DFT results

* IrO2 (Pa-3): optB88-vdW DOS within ~0.4 eV of E_F 0.633 states/eV per atom, VRH shear modulus G 142.2 GPa, Young's modulus E in the Hill approximation 368.9 GPa, relative energy (rutile phase = 0) 42.66 meV atom⁻¹, Poisson's ratio (Voigt–Reuss–Hill average) 0.297, aggregate compressional wave velocity V_P 6.270 km/s
* Fe₂PtNi (P2/m, No. 10): PBEsol magnetic moment per atom 1.60 Bohr magnetons per atom
* ordered Sn₀.₂Si₀.₈C (I4̄m2, No. 119), biaxially strained by -1.5% in the (001) plane: PBE lowest q = 0 optical phonon frequency ν_opt (minus sign if imaginary) 136.9 cm⁻¹
* cubic CsPbBr3 (Pm-3m): PBE volume 43.4 Å³/atom; vs experiment: volume 40.45 Å³/atom (diffraction)
* CoCu (Cmmm, No. 65): PBE (remark: doubtful: the run may have ended in a false, metastable or unconverged electronic or spin state) magnetic moment per atom 0.00 Bohr magnetons per atom
* tin(IV) nitride (I4̄3d, No. 220): PBE volume 15.2 Å³/atom
* Dy₂Mn₆P₅ (I4/mmm, No. 139): PBE lattice parameter a 3.814 Å, length of lattice vector c 25.12 Å
* GeSi3 (Pmm2): r2SCAN calculated minimum direct energy gap 0.829 eV
* Ga₂AlP₃ (I4̄m2, No. 119): PBE (remark: without LO-TO splitting) highest optical phonon frequency at Γ 435 cm⁻¹
* fcc nickel: PBE elastic stiffness coefficient c12 157.0 GPa, elastic stiffness coefficient c44 127.6 GPa, largest local spin magnetic moment μ_spin 0.607 μ_B; vs experiment: C12 147 GPa (cubic, single crystal, 298 K), C44 124.7 GPa (fcc), ordered moment 0.6 μB (fcc, for Ni, 0 K, neutron diffraction)
* AuAg₂NiIn (R3m, No. 160): r2SCAN volume 17.0 Å³/atom
* WMoPtSi₃ (Amm2, No. 38), at the lattice parameters of WMoGeSi₃: r2SCAN mean nearest-neighbor separation 2.582 Å, mean Pt-site bond distance (CN = 10) 2.649 Å